Computed values

When Fe₃RuP₄ (iron ruthenium phosphide) (C2) is calculated with DFT (r2SCAN), the DOS within ~0.4 eV of E_F is 0.547 states/eV per atom, the Voigt–Reuss–Hill shear modulus is 77.74 GPa, the VRH-averaged elastic modulus E is 207.8 GPa, the max. Γ phonon freq. (computed cell) is 464.1 cm-1, the mixing energy relative to RuP and FeP in the Immm structure is 28.95 meV atom⁻¹ and the ν_H is 0.337.
When the (001) surface of TiTa intermetallic (P4/nmm) (12.9 Å thick) is calculated with EAM (force field), the surface formation energy is 1.25 J m-2.
We ran DFT (r2SCAN) on the (11-20) surface of ScInSe₂ (scandium indium selenide) (R3m) (7.6 Å thick) and found that its surface formation energy is 0.48 J m-2.
We ran DFT (r2SCAN) on Pb substituting for Mg (14-fold site) in Mg3La4Ge (P4/mmm) (1 in 12) and found that its substitutional energy is -1.44 eV.
When the (001) surface of BiF₂Cl (Cmcm) (14.3 Å thick) is calculated with optB86b-vdW (remark: doubtful: it includes the strain energy of another functional's geometry), the surface formation energy is 0.48 J m-2.
When indium on the mercury site in Hg₃AsS₄Br (P6₃mc) (1-in-12 replacement) is calculated with DFT (r2SCAN) (remark: doubtful), the substitutional energy is -0.14 eV.
We ran DFT-PBEsol on the (110) surface of Bi3InSe6 (Cmc21) (8.9 Å film) and found that its calculated band-gap energy is 0.88 eV. In experiments on Bi1.5In0.5Se3 (alloy, R-3m), the band gap is 0.6 eV (film, optical).
When Pu₂TaRh₉ intermetallic (P-3m1) is calculated with DFT (r2SCAN), the Debye temperature derived from elastic moduli is 351.2 K.
We ran DFT (r2SCAN) on Ni₃Au₄ intermetallic (I4/mmm) and found that its DOS within ~0.4 eV of E_F is 0.860 states/eV per atom, its near-E_F spin polarization is -3.42 % and its largest local spin magnetic moment μ_spin is 0.745 Bohr magnetons.
When half-Heusler TiNiGe (F-43m) is calculated with sX-LDA, the calculated E_g (direct) is 1.078 eV.
We ran hybrid DFT (HSE06) on the (110) surface of Sr₃Au₂Sn intermetallic (P4/mmm) (5.4 Å thick) (remark: doubtful) and found that its DOS within ~0.2 eV of E_F is 0.537 states/eV per atom.
We ran DFT-PBEsol on Pb substituting for Sb in A15 V3Sb (Pm-3n) (1 in 8) and found that its substitutional energy is 1.81 eV.
When strontium on the gadolinium site in gadolinium nickelate (R-3c) (1-in-8 replacement) is calculated with TM (remark: doubtful: it includes the strain energy of another functional's geometry), the substitutional energy is 2.42 eV.
We ran DFT-PBEsol on a neutral Cr interstitial in SrCr2As2 (I4/mmm) (25-atom cell) (remark: not the ground state; doubtful) and found that its DOS within ~0.4 eV of E_F is 0.828 states/eV per atom, its near-E_F spin polarization is 9.36 %, its total magnetization of the cell is 14.14 Bohr magnetons and its largest local spin magnetic moment μ_spin is 1.890 Bohr magnetons.
We ran hybrid DFT (HSE06) on trigonal potassium hexahydridosilicate and found that its a-axis lattice constant is 5.358 Å, its length of lattice vector c is 4.563 Å, its mass density is 1.644 g/cm3, its ⟨d_NN⟩ is 1.851 Å and its minimum nearest-neighbour distance is 1.608 Å.
We ran MACE-MPA-0 (machine-learned potential) on Hg substituting for Cu in K4Cu2SbBi (Amm2) (1 in 8) and found that its substitutional energy is -0.23 eV.
When a neutral vacancy on the palladium sublattice (site 4 of 4) in Zr₂Pd₉Cu intermetallic (P4/mmm) (24-atom simulation cell) is calculated with DFT (LDA), the DOS within ~0.4 eV of E_F is 0.601 states/eV per atom.
When the (110) surface of L21 NbCo₂Al (4.2 Å thick) is calculated with HSE12s (remark: doubtful: it includes the strain energy of another functional's geometry), the surface formation energy is 2.50 J m-2.
We ran vdW-DF-C09 on the (100) surface of LaFeCoB2 (I-4m2) (5.4 Å film) and found that its DOS within ~0.2 eV of E_F is 0.828 states/eV per atom.
We ran DFT-PBEsol on the (100) surface of Y₅CS₅ (C2/m) (5.7 Å thick) and found that its vacuum work function is 3.44 eV.
When a sheet of Nb₂Te (niobium telluride) (P4/nmm) (layer count 2) is calculated with rVV10, the DOS within ~0.2 eV of E_F is 0.771 states/eV per atom.
We ran DFT (LDA) on BaMg₂FeH₈ (barium magnesium iron hydride) (P-3m1) and found that its volume is 9.7 A^3/atom.
We ran PET-OMAD-S (machine-learned potential) on In₅NAs₃Sb (Cm) and found that its S-wave velocity of the polycrystalline material is 2.036 km s⁻¹ and its Debye temperature derived from elastic moduli is 228.4 K.
When ruthenium on the iridium site (site 1 of 2) in NbWIr₃Co₃ intermetallic (Amm2) (1-in-12 replacement) is calculated with DFT (r2SCAN), the DOS within ~0.4 eV of E_F is 0.588 states/eV per atom, the near-E_F spin polarization is -26.17 %, the total magnetization of the cell is 11.12 Bohr magnetons and the largest local spin magnetic moment μ_spin is 1.345 Bohr magnetons.
When Ti₃TaNb intermetallic (C2/m) is calculated with DFT (r2SCAN), the volume is 17.6 A^3/atom.
When a neutral vacancy on the oxygen sublattice (site 2 of 2) in IrAl₂O₆ (iridium aluminum oxide) (P4₂/mnm) (36-atom simulation cell) is calculated with DFT-PBEsol, the DOS within ~0.4 eV of E_F is 0.463 states/eV per atom.
When BaMg₂AuAg intermetallic (I4mm) is calculated with hybrid DFT (HSE06) (remark: doubtful: it includes the strain energy of another functional's geometry), the formation energy is -0.40 eV/atom.
We ran mBEEF on Cr₅BSi₃ (P6₃/mcm) and found that its DOS within ~0.4 eV of E_F is 0.581 states/eV per atom, its near-E_F spin polarization is 1.59 % and its largest local spin magnetic moment μ_spin is 1.240 Bohr magnetons.
When MgCd₄SeTe₄ (Cm) is calculated with DFT (r2SCAN), the direction-averaged hole mass m_h (harmonic mean) is 0.289 m0.
We ran r2SCAN+rVV10 on lead on the aluminum site in AgAlGeO₄ (I-4) (1-in-5 replacement) and found that its total magnetization of the cell is 1 Bohr magnetons and its largest local spin magnetic moment μ_spin is 0.146 Bohr magnetons.
We ran DFT-PBEsol on the (11-20) surface of ScZrP₂ (scandium zirconium phosphide) (R-3m) (7.4 Å thick) and found that its surface formation energy is 1.74 J m-2.
We ran DFT-PBEsol on the (010) surface of thallium(III) selenide (C2/c) (6.3 Å thick) and found that its electron affinity is 3.88 eV.